First-principles data

crystal	symmetry	case	theory	result	observed
tetragonal CsGe4Nb16Te16	#83	-	PBEsol	net spin moment 0.00 μB/atom	-
LaAcCu4	C2/m	(001) surface	r²SCAN	specific surface energy 0.90 J m-2	-
tetragonal In4GaAs5	#82	-	r2SCAN+rVV10	heat of formation -0.37 eV atom⁻¹	-
pyrochlore TlTaO3	-	-	r2SCAN+rVV10	ρ 9.59 g/cm³; cohesive energy 6.36 eV atom⁻¹	-
cubic TiFe (111) surface	#221	no spin	r²SCAN	work function Φ 3.71 eV	-
monoclinic CuMg(OH)4	#14	-	r2SCAN+U+rVV10	V/N 7.7 Å³/atom	-
Hf6OsTe2	P-62m	-	PBEsol	heat of formation -0.48 eV atom⁻¹	-
orthorhombic CaPd3O4	#65	-	r2SCANh	computed minimum direct band gap 1.47 eV; computed band gap including spin-orbit coupling 1.19 eV; ρ 7.26 g/cm³; decomposition energy (negative if stable) 81 meV atom⁻¹	CaPd3O4 (NaPt3O4-type, Pm-3n): band gap 0.12 eV (optical spectroscopy); CaPd3O4 (cubic NaPt3O4-type, Pm-3n): band gap 0.25 eV (ceramic, transport measurements)